{"formula": "N", "sg": "Immm", "case": "under 1.5 GPa", "xc": "MACE-MPA-0+D3(BJ) (machine-learned potential)", "remark": "doubtful: it relaxed to a cell whose proportions differ from the given one's by over 8%", "volume per atom [Å^3/atom]": 19}
{"formula": "CsRbLi3I5", "sg": "Cm", "xc": "DFT-LDA", "volume per atom [Å^3/atom]": 34}
{"formula": "InGa6P7", "sg": "Imm2", "case": "+2.4% biaxial strain in the (001) plane", "xc": "MACE-MPA-0 (machine-learned potential)", "volume per atom [Å^3/atom]": 22}
{"formula": "In4NPAs2", "sg": "P3m1", "case": "+1.5% biaxial strain in the (10-10) plane", "xc": "SevenNet-0 (machine-learned potential)", "volume per atom [Å^3/atom]": 25}
{"formula": "Ba2LaRuO6", "sg": "R-3", "case": "-0.75% biaxial strain in the (0001) plane", "xc": "hybrid DFT (HSE06)", "remark": "not the ground state", "volume per atom [Å^3/atom]": 15, "measured": "unstrained Ba2LaRuO6 (P-1): volume 15.59 Å³/atom (diffraction)"}
{"formula": "MoRu7", "sg": "Cmm2", "xc": "hybrid DFT (HSE06)", "volume per atom [Å^3/atom]": 13}
{"formula": "BrGaI2", "sg": "P-1", "case": "under 4 GPa", "xc": "DFT-LDA", "volume per atom [Å^3/atom]": 29}
{"formula": "Cs2PtF6", "sg": "Fm-3m", "xc": "DFT (r2SCAN)", "volume per atom [Å^3/atom]": 20}
{"formula": "Al3CuMo4", "sg": "P3m1", "xc": "r2SCAN+SOC", "volume per atom [Å^3/atom]": 15}
{"formula": "Pb2SSe", "sg": "I41/amd", "xc": "hybrid DFT (HSE06)", "volume per atom [Å^3/atom]": 28}
{"formula": "Ag2BInO4", "sg": "I-4", "xc": "DFT (r2SCAN)", "volume per atom [Å^3/atom]": 12}
{"formula": "WV2C2", "sg": "R-3m", "xc": "DFT (PBEsol)", "volume per atom [Å^3/atom]": 11}